{"formula": "KGaSnO₄", "sg": "P6₃", "xc": "HSE06@PBE", "theoretical band gap [eV]": 4.0}
{"formula": "Ga₂InN₃", "sg": "I4/mmm", "xc": "DFT-PBEsol", "theoretical band gap [eV]": 0.2}
{"formula": "Cu2STe", "sg": "Cm", "case": "on the lattice of Mn2STe", "xc": "DFT-HSE06", "theoretical band gap [eV]": 0.0}
{"formula": "Zr₂OsCu", "sg": "P4/mmm", "case": "under uniaxial strain of +0.8% in the [110] direction", "xc": "DFT-PBEsol", "theoretical band gap [eV]": 0.0}
{"formula": "ZrGeO4", "sg": "P21/c", "xc": "HSEsol", "theoretical band gap [eV]": 4.0}
{"formula": "MoFeCu₂", "sg": "Pmmm", "xc": "rSCAN", "theoretical band gap [eV]": 0.0}
{"formula": "SnSSe", "sg": "P3m1", "experimental value": "SnSSe (alloy, P-3m1): band gap = 1.59 eV (nanostructure, diffuse reflectance)", "xc": "GW (G0W0@PBE)", "theoretical band gap [eV]": 1.2}
{"formula": "SnHfSSe3", "case": "sheet", "xc": "DFT-HSE06", "remark": "doubtful: the run may have ended in a false, metastable or unconverged electronic or spin state", "theoretical band gap [eV]": 0.0}
{"formula": "Nb₄AsP₃", "sg": "Pmm2", "case": "ε_biax = +2% in the (001) plane", "xc": "DFT-r2SCAN", "theoretical band gap [eV]": 0.0}
{"formula": "YScInN₃", "sg": "P3m1", "xc": "DFT-HSE06", "theoretical band gap [eV]": 2.1}
{"formula": "Sb", "sg": "P6₃/mmc", "experimental value": "Sb (amorphous): band gap = 0.1 eV", "xc": "r2SCAN+D3(BJ)", "theoretical band gap [eV]": 0.0}
{"formula": "BaPbTiSnO6", "sg": "P4/nmm", "xc": "PBE0", "remark": "doubtful: the step to a band edge, which was taken from another method's bands, may not hold here", "theoretical band gap [eV]": 5.0}